Calculated properties

Crystal; Symmetry; System; Method; Volume [Å³ per atom]; experiment
Lu3BiO4Br4; I4mm; -; rVV10; 20; -
NiPtAl2; #123; -; PET-OMat-S (machine-learned potential); 14; -
SrAg2GaSi; C2; -; r2SCAN+D3(BJ)-ATM; 21; -
In2GaAsSb2; #44; -; DFT-LDA; 29; -
Al3As2Bi; #156; -; DFT (PBEsol); 26; -
RbZn2BO3Br2; #155; -; DFT-LDA; 22; -
InAl3Sb2P2; #156; ε_[1-100] = +1%, uniaxial; PET-MAD-S 1.6 (machine-learned potential); 26; -
gittinsite (CaZrSi2O7); -; -; DFT (PBEsol); 12; volume = 12.38 Å³/atom (diffraction)